First-principles data

Task: estimate the DFT-PBEsol result for Sc2Pt8InSb in R3m (at 3 GPa).
Answer: cell length a 5.249 Å, cell parameter along the c axis 25.90 Å, mass density 15.21 g/cm³, ⟨d_NN⟩ 2.742 Å and mean bond length between the In site and its 16 nearest neighbours 3.101 Å

As measured, Li3LaBi2 (P-3m1) has a = 4.701, c = 7.543 Å (200 K, diffraction).
Q: What does DFT-PBEsol give for Li₃LaBi₂ in #164?
A: The cell length a is 4.687 Å, the cell parameter along the c axis is 7.456 Å, the mass density is 6.763 g/cm³, the ⟨d_NN⟩ is 2.908 Å, the shortest center-to-vertex distance in the La coordination polyhedron is 3.306 Å and the maximum distance from La to its first-shell neighbors is 3.784 Å.

Experimentally, unstrained Sr4Bi3 (I-43d) has a = 10.101 Å (single crystal, single-crystal X-ray diffraction).
Task: estimate the DFT-PBEsol result for Sr₄Bi₃ in #220 (ε_[111] = -1.2%, uniaxial).
Answer: cell length a 10.03 Å, mass density 6.437 g/cm³, ⟨d_NN⟩ 3.357 Å, shortest center-to-vertex distance in the Sr coordination polyhedron 3.355 Å, maximum distance from Sr to its first-shell neighbors 3.839 Å and mean transverse strain ε_trans 0.422 %

Measurements on unstrained MgGeN2 (Pna21) find a density of 4.41 g/cm³ (X-ray density, X-ray powder diffraction).
Task: estimate the DFT-PBEsol result for MgGeN₂ in #156 (under biaxial strain of +2% in the (0001) plane).
Answer: cell length a 3.273 Å, cell parameter along the c axis 5.316 Å, mass density 4.206 g/cm³, ⟨d_NN⟩ 1.890 Å, shortest center-to-vertex distance in the Ge coordination polyhedron 1.765 Å and maximum distance from Ge to its first-shell neighbors 2.023 Å

Task: estimate the DFT-PBEsol result for Cd₂SSe in #156 (ε_[0001] = +0.5%, uniaxial).
Answer: cell length a 4.197 Å, cell parameter along the c axis 6.900 Å, mass density 5.299 g/cm³, ⟨d_NN⟩ 2.549 Å, shortest center-to-vertex distance in the Cd coordination polyhedron 2.523 Å and maximum distance from Cd to its first-shell neighbors 2.638 Å

Q: What does DFT-PBE give for Er₂Fe₃CoSi₄ in #115?
A: The cell length a is 3.915 Å and the cell parameter along the c axis is 9.548 Å.

Task: estimate the DFT-r2SCAN result for CrFePtNi in #25 (under biaxial strain of +0.75% in the (100) plane).
Answer: cell length a 2.694 Å, b-axis length 3.644 Å, cell parameter along the c axis 5.303 Å, mass density 11.54 g/cm³, ⟨d_NN⟩ 2.529 Å and shortest center-to-vertex distance in the Fe coordination polyhedron 2.460 Å

Task: estimate the PBE+D3(BJ) result for Sn₂S₃Se in #8 (under biaxial strain of +0.75% in the (100) plane).
Answer: cell length a 13.32 Å, b-axis length 3.744 Å, cell parameter along the c axis 6.470 Å, mass density 4.851 g/cm³, ⟨d_NN⟩ 2.613 Å and shortest center-to-vertex distance in the Se coordination polyhedron 2.702 Å

Experimentally, unstrained ZnS (4H, P63mc) has a = 3.814, c = 12.46 Å. Experimentally, unstrained ZnS (phase not stated) has a density of 4.102 g/cm³.
Q: What does DFT-PBE give for 4H-ZnS in P63mc (+2.4% biaxial strain in the (0001) plane)?
A: The cell length a is 3.941 Å, the cell parameter along the c axis is 12.42 Å, the mass density is 3.874 g/cm³, the ⟨d_NN⟩ is 2.365 Å, the shortest center-to-vertex distance in the Zn coordination polyhedron is 2.363 Å and the maximum distance from Zn to its first-shell neighbors is 2.394 Å.

Task: estimate the DFT-PBE result for Ba₂HfPbO₆ in #123 (under biaxial strain of +3% in the (001) plane).
Answer: cell length a 4.399 Å, cell parameter along the c axis 8.395 Å, mass density 7.730 g/cm³, ⟨d_NN⟩ 2.313 Å, shortest center-to-vertex distance in the Ba coordination polyhedron 3.028 Å and maximum distance from Ba to its first-shell neighbors 3.111 Å

When Mn2AlB2 (Cmmm) is measured, a = 2.923, b = 11.07, c = 2.899 Å (powder X-ray diffraction, on the paper's own axes).
Task: estimate the DFT-PBE result for Mn₂AlB₂ MAB phase in #65 (ε_[100] = -2.4%, uniaxial).
Answer: cell length a 2.824 Å, b-axis length 11.21 Å, cell parameter along the c axis 2.845 Å, mass density 5.842 g/cm³, ⟨d_NN⟩ 1.997 Å and shortest center-to-vertex distance in the B coordination polyhedron 1.733 Å

Q: What does PBE+D3(BJ) give for Ga2TeSe in P3m1 (-2.4% biaxial strain in the (0001) plane)?
A: The cell length a is 3.843 Å, the cell parameter along the c axis is 32.88 Å, the mass density is 5.464 g/cm³, the ⟨d_NN⟩ is 2.502 Å, the shortest center-to-vertex distance in the Ga coordination polyhedron is 2.433 Å and the maximum distance from Ga to its first-shell neighbors is 2.620 Å.

Q: What does DFT-r2SCAN give for Co₄C₂AsCl in #187 (pressure: 4 GPa)?
A: The cell length a is 2.992 Å, the cell parameter along the c axis is 10.90 Å, the mass density is 7.276 g/cm³, the ⟨d_NN⟩ is 2.079 Å, the shortest center-to-vertex distance in the C coordination polyhedron is 1.902 Å and the maximum distance from C to its first-shell neighbors is 2.004 Å.

Q: What does DFT (LDA) give for Ir₄CoCu₄Al₇ in #35 (under biaxial strain of -2.25% in the (100) plane)?
A: The cell length a is 5.133 Å, the b-axis length is 7.745 Å, the cell parameter along the c axis is 10.07 Å, the mass density is 10.54 g/cm³, the ⟨d_NN⟩ is 2.477 Å and the shortest center-to-vertex distance in the Al coordination polyhedron is 2.456 Å.

Task: estimate the DFT-PBEsol result for W₂MoO₉ in #65 (ε_[010] = -1.5%, uniaxial).
Answer: cell length a 7.433 Å, b-axis length 12.61 Å, cell parameter along the c axis 3.805 Å, mass density 5.660 g/cm³, ⟨d_NN⟩ 1.894 Å and shortest center-to-vertex distance in the W coordination polyhedron 1.891 Å

Task: estimate the DFT-PBE result for MnFePt₂Ni₄ in #12 (ε_[001] = +2.25%, uniaxial).
Answer: cell length a 8.976 Å, b-axis length 5.314 Å, cell parameter along the c axis 5.331 Å, mass density 11.94 g/cm³, ⟨d_NN⟩ 2.608 Å and shortest center-to-vertex distance in the Fe coordination polyhedron 2.608 Å

Q: What does DFT-PBEsol give for SiGe in #186 (under biaxial strain of -3% in the (0001) plane)?
A: The cell length a is 3.802 Å, the cell parameter along the c axis is 13.03 Å, the mass density is 4.100 g/cm³, the ⟨d_NN⟩ is 2.357 Å, the shortest center-to-vertex distance in the Si coordination polyhedron is 2.334 Å and the maximum distance from Si to its first-shell neighbors is 2.410 Å.

Q: What does DFT-r2SCAN give for Pd6GeBi in R-3m (+1.5% biaxial strain in the (0001) plane)?
A: The cell length a is 4.576 Å, the cell parameter along the c axis is 21.78 Å, the mass density is 11.61 g/cm³, the ⟨d_NN⟩ is 2.617 Å, the shortest center-to-vertex distance in the Bi coordination polyhedron is 2.887 Å and the maximum distance from Bi to its first-shell neighbors is 3.139 Å.

Experimentally, ZrRu (Pm-3m) has a = 3.253 Å (diffraction).
Q: What does DFT-PBE give for B2 ZrRu in #221?
A: The cell length a is 3.270 Å, the mass density is 9.132 g/cm³ and the ⟨d_NN⟩ is 2.832 Å.

Task: estimate the DFT-PBE result for VMnB₄ in #47 (under biaxial strain of +1.2% in the (100) plane).
Answer: cell length a 2.986 Å, b-axis length 3.041 Å, cell parameter along the c axis 5.221 Å, mass density 5.223 g/cm³, ⟨d_NN⟩ 1.916 Å and shortest center-to-vertex distance in the Mn coordination polyhedron 2.297 Å

Q: What does DFT-PBEsol give for HfNb₂N₃ in #164?
A: The cell length a is 3.115 Å, the cell parameter along the c axis is 7.691 Å, the mass density is 10.44 g/cm³ and the ⟨d_NN⟩ is 2.205 Å.

Q: What does DFT-PBE give for In₃Ga₃As₅Sb in #6?
A: The cell length a is 7.426 Å, the b-axis length is 4.276 Å, the cell parameter along the c axis is 10.46 Å, the mass density is 5.248 g/cm³, the ⟨d_NN⟩ is 2.570 Å and the conventional unit cell angle β is 90.41 °.

Task: estimate the DFT-r2SCAN result for In₃Ga₂AlSb₆ in #21.
Answer: cell length a 6.340 Å, b-axis length 19.01 Å, cell parameter along the c axis 6.375 Å, mass density 5.365 g/cm³ and ⟨d_NN⟩ 2.718 Å

As measured, NbRu2Al (Fm-3m) at ambient pressure has a = 6.135 Å (diffraction).
Q: What does DFT-PBEsol give for L21 NbRu₂Al (pressure: 4.5 GPa)?
A: The cell length a is 6.087 Å, the mass density is 9.482 g/cm³, the ⟨d_NN⟩ is 2.636 Å, the shortest center-to-vertex distance in the Ru coordination polyhedron is 2.636 Å, the maximum distance from Ru to its first-shell neighbors is 2.636 Å and the volume strain ε_V is -1.712 %.

Q: What does DFT-PBEsol give for ReSnS2Te2 in Imm2?
A: The cell length a is 6.843 Å, the b-axis length is 8.483 Å, the cell parameter along the c axis is 11.27 Å, the mass density is 6.340 g/cm³ and the ⟨d_NN⟩ is 2.519 Å.

Q: What does DFT-PBE give for RuNiSi₄ in #12?
A: The cell length a is 12.56 Å, the b-axis length is 3.840 Å, the cell parameter along the c axis is 7.005 Å, the mass density is 5.370 g/cm³, the ⟨d_NN⟩ is 2.345 Å and the conventional unit cell angle β is 95.22 °.

In the lab, TiSi2 (Fddd) shows a = 4.8, b = 8.27, c = 8.55 Å (quoted from Rosenkranz and Frommeyer, on the paper's own axes) and a density of 4.13 g/cm³ (pycnometry).
Q: What does DFT-PBEsol give for C54 TiSi₂?
A: The cell length a is 4.762 Å, the b-axis length is 8.182 Å, the cell parameter along the c axis is 8.498 Å, the mass density is 4.174 g/cm³, the ⟨d_NN⟩ is 2.523 Å and the shortest center-to-vertex distance in the Si coordination polyhedron is 2.517 Å.

Task: estimate the DFT-PBEsol result for In2PAs in R3m (+1.5% biaxial strain in the (0001) plane).
Answer: cell length a 4.295 Å, cell parameter along the c axis 82.18 Å, mass density 5.092 g/cm³, ⟨d_NN⟩ 2.586 Å, shortest center-to-vertex distance in the P coordination polyhedron 2.551 Å and maximum distance from P to its first-shell neighbors 2.598 Å

Task: estimate the r2SCAN+D3(BJ) result for W₄Se₃Te₅ in #6 (under biaxial strain of +1.5% in the (001) plane).
Answer: cell length a 6.219 Å, b-axis length 3.476 Å, cell parameter along the c axis 13.62 Å, mass density 9.083 g/cm³, ⟨d_NN⟩ 2.662 Å and shortest center-to-vertex distance in the W coordination polyhedron 2.533 Å

Experiment gives unstrained LiInTe2 (tetragonal, I-42d) a density of 4.87 g/cm³.
Task: estimate the DFT-PBEsol result for LiInTe₂ in #160 (under biaxial strain of -1% in the (0001) plane).
Answer: cell length a 4.462 Å, cell parameter along the c axis 21.89 Å, mass density 4.975 g/cm³, ⟨d_NN⟩ 2.692 Å, shortest center-to-vertex distance in the In coordination polyhedron 2.674 Å and maximum distance from In to its first-shell neighbors 2.878 Å

Experiment gives Mo2SbS2 (P21/m) a = 6.509, b = 3.182, c = 9.355 Å (powder X-ray diffraction, on the paper's own axes).
Q: What does DFT-PBEsol give for Mo₂SbS₂ in #11 (under biaxial strain of -1% in the (001) plane)?
A: The cell length a is 6.436 Å, the b-axis length is 3.123 Å, the cell parameter along the c axis is 9.427 Å, the mass density is 6.886 g/cm³, the ⟨d_NN⟩ is 2.436 Å and the shortest center-to-vertex distance in the S coordination polyhedron is 2.337 Å.

Task: estimate the PBE+D3(BJ) result for MgBrI in #156 (ε_[11-20] = -0.8%, uniaxial).
Answer: cell length a 3.981 Å, cell parameter along the c axis 6.540 Å, mass density 4.298 g/cm³, ⟨d_NN⟩ 2.762 Å, shortest center-to-vertex distance in the I coordination polyhedron 2.872 Å and maximum distance from I to its first-shell neighbors 2.881 Å